First-principles data

Q: What does DFT (PBEsol) give for PtCo2NiB4 in Pm (-1% biaxial strain in the (100) plane)?
A: The volume is 8.3 Å³ per atom.

Q: What does DFT-LDA give for Al1 Ga1 N1 P1 in Pmm2?
A: The volume is 14.9 Å³ per atom.

Q: What does PET-OMat-S (machine-learned potential) give for Au3 In4 Sn2 in P-3m1 (+0.75% uniaxial strain along [0001])?
A: The volume is 25.3 Å³ per atom.

Q: What does CHGNet 0.3.0 (machine-learned potential) give for C5 Nb1 Si4 in Imm2 (at 4 GPa)?
A: The volume is 10.8 Å³ per atom.

Q: What does BLYP give for 15R-zinc monosulfide?
A: The volume is 21.0 Å³ per atom.
Measurements on it find a volume of 19.85 Å³/atom (15-layer polytype, diffraction).

Task: estimate the DFT (PBE) result for P2 Se3 Y4 in P-6m2.
Answer: volume 27.0 Å³ per atom

Q: What does DFT (PBEsol) give for ZnInGaTe4 in C2 (-3% biaxial strain in the (001) plane)?
A: The volume is 29.7 Å³ per atom.

Q: What does PET-OMAD-S (machine-learned potential) give for Mg2 S1 Se1 in P-4m2?
A: The volume is 24.3 Å³ per atom.

Q: What does DFT (PBE) give for Al1 As1 Ga1 Sb1 in P3m1?
A: The volume is 26.7 Å³ per atom.

Q: What does DFT (PBEsol) give for Nb1 O4 V1 in I-4m2 (spins ferromagnetic)?
A: The volume is 12.0 Å³ per atom.

Task: estimate the PET-OMAD-S (machine-learned potential) result for Ag3 Nb1 Se4 in P-43m.
Answer: volume 28.2 Å³ per atom

Q: What does DFT (PBEsol) give for B2 Mn1 Ni1 P2 in Pm (-2.4% biaxial strain in the (010) plane)?
A: The volume is 10.3 Å³ per atom.

Task: estimate the DFT (PBEsol) result for Al2 P1 Sb1 in P3m1.
Answer: volume 24.6 Å³ per atom

Q: What does DFT (PBE) give for As2 Cs1 Ni1 Te7 in C2?
A: The volume is 36.2 Å³ per atom.

Task: estimate the MACE-MPA-0 (machine-learned potential) result for Co1 Ru1 Si4 in R-3m (at 3 GPa) (remark: doubtful: it relaxed to a cell whose proportions differ from the given one's by over 8%).
Answer: volume 13.8 Å³ per atom

Q: What does DFT (PBEsol) give for Bi1 O3 Sc1 in R3c?
A: The volume is 13.5 Å³ per atom.
As measured, Bi1 O3 Sc1 (C2) has a volume of 13.73 Å³/atom (diffraction).

Q: What does r2SCAN meta-GGA give for TiTaNbC3 in I4mm (+1.6% biaxial strain in the (001) plane)?
A: The volume is 11.2 Å³ per atom.

Task: estimate the DFT-LDA result for B3 C3 La1 in R3m.
Answer: volume 9.6 Å³ per atom

Task: estimate the TPSS result for Al1 As2 In2 P1 in Cm.
Answer: volume 26.0 Å³ per atom

Q: What does DFT (PBE) give for Ti2W2AlC3 in P3m1 (+2% uniaxial strain along [0001])?
A: The volume is 12.2 Å³ per atom.

Task: estimate the DFT-LDA result for wurtzite beryllium telluride (-3.6% biaxial strain in the (0001) plane).
Answer: volume 20.2 Å³ per atom

Task: estimate the PBEsol+D3(BJ) result for Ca2 La1 P1 Si1 in P4mm.
Answer: volume 30.0 Å³ per atom

Q: What does PBE+D3(BJ) give for Mo1 Re1 S2 Se2 in Pm?
A: The volume is 18.5 Å³ per atom.

Q: What does vdW-DF-C09 give for α-titanium nitride bromide in Pmmn (-3% uniaxial strain along [001])?
A: The volume is 17.2 Å³ per atom.
In the lab, unstrained TiNBr (Pmmn) shows a volume of 18.26 Å³/atom (diffraction).